With r2SCAN+rVV10, we obtain for SnGeO3 (R3, No. 146) a density of 5.320 g/cm³, a mean distance to the nearest neighbour of 1.946 Å, a lattice constant a of 5.079 Å, a lattice constant c of 20.06 Å, a mean distance from Sn to its 3 nearest neighbours of 2.096 Å and a mean distance from Ge to its 3 nearest neighbours of 1.918 Å.
With r2SCAN+rVV10, we obtain for AlBN2 (Cm) (at 1.5 GPa) a lattice constant a of 5.613 Å, a lattice constant b of 2.706 Å, a lattice constant c of 4.805 Å, a density of 3.080 g/cm³, a mean distance to the nearest neighbour of 1.582 Å and a shortest distance from N to its first shell of neighbours of 1.494 Å.
Calculations on Mo3HfC2N2 (P-3m1, No. 164) (on the lattice of NbMo3C2N2) with DFT (LDA) yield a calculated band gap of 0.00 eV.
With OFR2, we obtain for PtRhZr (P63/mmc, No. 194) an energy of formation of -0.89 eV/atom.
With DFT-r2SCAN, we obtain for GeSiO4 (Cmmm, No. 65) (+2% biaxial strain in the (001) plane, other dimensions held) an energy relative to the unstrained cell of 10.79 meV/atom and a mean in-plane stress, positive in tension of 10.21 GPa.
With vdW-DF2, we obtain for Ga3InP2Sb2 (R3m, No. 160) a lowest optical phonon at the zone centre (negative if imaginary) of 26.39 cm⁻¹.
With r2SCAN+D3(BJ)-ATM, we obtain for Al6NP5 (Pmm2, No. 25) a volume of 18.3 Å³/atom.
With DFT-r2SCAN, we obtain for BiAg3S4 (C2/m, No. 12) a mean distance from the S site to its 6 nearest neighbours of 2.766 Å.
Calculations on InKC2O6 (R-3, No. 148) with AM05 (remark: doubtful: it includes the strain energy of another functional's geometry) yield an energy of formation of -1.61 eV/atom.
With DFT-r2SCAN, we obtain for YSrBa2 (Cmmm, No. 65) a density of 3.699 g/cm³, a mean distance to the nearest neighbour of 3.883 Å, a lattice constant a of 4.683 Å, a lattice constant b of 6.524 Å, a lattice constant c of 13.26 Å and a mean distance from the Y site to its 14 nearest neighbours of 4.187 Å.
With PET-MAD-S 1.6 (machine-learned potential), we obtain for Zn3HgMgS5 (R3m, No. 160) (remark: without LO-TO splitting) a top optical phonon of 395 cm-1.
With r2SCAN-L, we obtain for SnNiF6 (R-3, No. 148) a largest spin moment on one atom of 1.742 μB.
With HISS, we obtain for A15 GaV3 (remark: without LO-TO splitting) a top optical phonon of 285 cm-1.
Calculations on YInSc2N4 (P2/m, No. 10) with DFT-PBEsol yield an energy of formation of -1.45 eV/atom.
Calculations on Ag3Pt (Pm-3m, No. 221) (+2% biaxial strain in the (111) plane) with DFT-HSE06 (remark: without LO-TO splitting) yield a top optical phonon of 167 cm-1.
With DFT-PBEsol, we obtain for CdMgRb2As2 (P-4m2, No. 115) a bulk modulus of 26 GPa.
With DFT-r2SCAN, we obtain for InAg2PdCo (P3m1, No. 156) (+2.4% biaxial strain in the (0001) plane) a volume of 18.7 Å³/atom.
Calculations on BiBeO3 (R3, No. 146) with DFT (LDA) yield a hole mass (harmonic mean over directions) of 2.321 m_e.
With DFT-PBEsol, we obtain for Ti4GaSiN2 (P-6m2) an energy of formation of -1.36 eV/atom.
With DFT-HSE06, we obtain for AgLiPtSb (F-43m, No. 216) (on the lattice of PtPdAgSb) a calculated band gap of 0.00 eV.
Calculations on CaS3 (Aea2, No. 41) with DFT-HSE06 yield a volume of 22.6 Å³/atom.
Calculations on CdCaSrBa2 (P4/mmm, No. 123) with DFT-HSE06 yield a calculated band gap of 0.00 eV.
With r2SCAN+rVV10, we obtain for cubic FeSrO3 a net moment of 0.78 μB/atom. Experiment gives it a saturation moment per atom of 0.7 μB (in a saturating field, 4 K, pulsed-field magnetization along [111]).
With DFT-r2SCAN, we obtain for Sc2CdSeTe3 (P1, No. 1) (remark: without LO-TO splitting) a top optical phonon of 273 cm-1.